Simulation summary

Task: estimate the DFT code (PBE) result for Ti on nitride planes Al·Al·Al·Al·Al·Al·Al·Al·Al on GaN at −2.4% strain, In in channel plane 3 (remark: planes in order from the GaN).
Answer: 2DEG sheet density 27.5 10¹²/cm², averaged barrier height φ_avg 1.72 eV, smallest out-of-plane buckling of a nitride atomic layer 0.61 Å, depth of the 2DEG 5.92 Å and subband spacing 1.19 eV

Q: What does DFT (r2SCAN) give for SrAl2O4 in Pnma?
A: The E_ST (hole) is 0.71 eV and the separation between the STH level and the top of the valence band is 2.01 eV.

Task: estimate the DFT code (PBEsol) result for Si: silicon with 2 Si removed, in charge state −1, structure b60836.
Answer: energy relative to the starting structure -1.29 eV

Q: What does r²SCAN+rVV10 give for tetragonal LiRb2PS4 in P4_2/nnm?
A: The mass density is 2.88 g/cc, the energy above the lowest-energy combination of other phases is 103 meV per atom and the crystal binding energy relative to isolated atoms is 3.46 eV atom⁻¹.

Q: What does RPBE give for a (201) slab of tetragonal InIr2Zr2 in P4/mbm?
A: The RPBE adsorption energy of C is 1.90 eV.

Task: estimate the DFT (r2SCAN) result for YPdGa in Pnma.
Answer: magnetization M 0.00 Bohr magnetons per atom

Q: What does DFT (r2SCAN) give for cubic BiNiNd in F-43m (remark: 4f levels left out)?
A: The theoretical energy band gap is 0.42 eV.

Task: estimate the r²SCAN, against HSE06's band edges result for O vacancy in Li2BaO2 in Pnma.
Answer: donor level below the CBM 0.87 eV and deepest defect level measured from the nearest band edge 2.09 eV

Q: What does DFT (r2SCAN) give for tetragonal Sn3Tl4Ir8Mg3 in P4/mmm?
A: The mass density is 14.51 g/cc, the energy above the lowest-energy combination of other phases is 123 meV per atom, the crystal binding energy relative to isolated atoms is 4.60 eV atom⁻¹ and the density of states at the Fermi level is 0.16 per eV per atom.

Q: What does HSE06 with charged-cell correction give for WS2 incorporating 30% MoS2 and 10^20.7 tantalum atoms per cm³, grown at 1100 °C with anion share 0.75 under a hydrogen pressure of 10^−2 bar and subsequently heat-treated at 500 °C (remark: hydrogen from H2 or its compound with the anion, whichever gives it the lower chemical potential)?
A: The acceptor level E_A is 0.185 eV.

Q: What does r²SCAN+rVV10 give for a (0001) slab of rhombohedral InSc2TlSe4 in R-3m?
A: The surface energy σ is 0.20 J/m2.

Q: What does an estimate of Ce³⁺'s light (PBEsol ΔSCF and a learned potential's force constants, scaled to measurement) give for cubic YSF in P2_13?
A: The est. Ce(III) 5d-to-4f transition energy in emission is 3.29 eV.

Task: estimate the a learned potential, on slabs that it relaxed and DFT didn't result for CuNbF6 in P-31c.
Answer: weighted surface energy ⟨γ⟩ from the Wulff construction (slabs optimised with an ML potential, not with DFT) 0.15 J/m2, Wulff area fraction of the main facet family from slabs relaxed with a machine-learning potential but not with DFT 59 %, Wulff shape flatness (MLIP-relaxed slabs, no DFT relaxation) 1, elongation of the Wulff construction from slabs optimized with a machine learning interatomic potential but not with DFT 1.2 and Wulff shape sphericity (MLIP-relaxed slabs, no DFT relaxation) 0.93

Task: estimate the DFT (r2SCAN) result for monoclinic Bi2LaSbO6 in P2_1.
Answer: volume 18.2 Å^3/atom

Q: What does our DFT code (r²SCAN) give for the Rh/InP(110) interface with an interlayer of 2 atomic layers of MgS?
A: The electron barrier height is 1.00 eV.

Task: estimate the DFT (r2SCAN) result for monoclinic AlBeZnF7 in P2_1/m.
Answer: volume 11.4 Å^3/atom

Q: What does hybrid DFT (HSE06) give for orthorhombic Sr3O5C in Pnma?
A: The theoretical minimum direct energy gap is 6.39 eV.

Task: estimate the HSE06, with the vacuum from r²SCAN+rVV10 result for a (0001) slab of rhombohedral YSbO3 in R-3.
Answer: ionisation energy calculated with HSE06 6.07 eV and E_vac − E_CBM (HSE06, most stable face) 1.71 eV

Task: estimate the DD-RSH-CAM, with the vacuum from r²SCAN+rVV10 result for a (01-12) slab of rhombohedral ZnPbF6 in R-3 (against: GaN).
Answer: E_vac − E_VBM (DD-RSH-CAM) 14.10 eV and EA (DD-RSH-CAM) 6.65 eV

Q: What does r²SCAN+rVV10 give for RbC2 in P63/mmc?
A: The magnetization M is 0.00 Bohr magnetons per atom.

Task: estimate the VASP (PBEsol with hybrid band edges) result for GaSb incorporating 40% AlSb and 10^18.6 germanium atoms per cm³, grown at 450 °C with anion share 0.5 under a hydrogen pressure of 10^−3 bar and subsequently heat-treated at 350 °C.
Answer: log10 of the p-type carrier density in 1/cm³ 18.57, acceptor level E_A 0.0187 eV, decimal logarithm of the compensation charge density in cm⁻³ 17.12 and supersaturation in energy terms -0.174 eV

Q: What does DFT (r2SCAN) give for trigonal Pt3TcB in P-3m1?
A: The mass density is 17.32 g/cc, the energy above the lowest-energy combination of other phases is 88 meV per atom, the crystal binding energy relative to isolated atoms is 6.08 eV atom⁻¹ and the density of states at the Fermi level is 1.18 per eV per atom.

Task: estimate the DFT (r2SCAN) result for tetragonal Pd2Hf3Ca in P4/mmm (NSP calculation).
Answer: enthalpy of formation -0.48 eV atom⁻¹

Q: What does VASP (PBEsol with hybrid band edges) give for arsenic-doped WSe2 with a dopant concentration of 10^17.1 cm⁻³, annealed at 425 °C after growth at 1100 °C, an anion share of 0.3 and a hydrogen partial pressure of 10^−3.5 bar?
A: The log10 of the p-type carrier density in 1/cm³ is 16.44, the acceptor level E_A is 0.189 eV and the supersaturation in energy terms is -0.870 eV.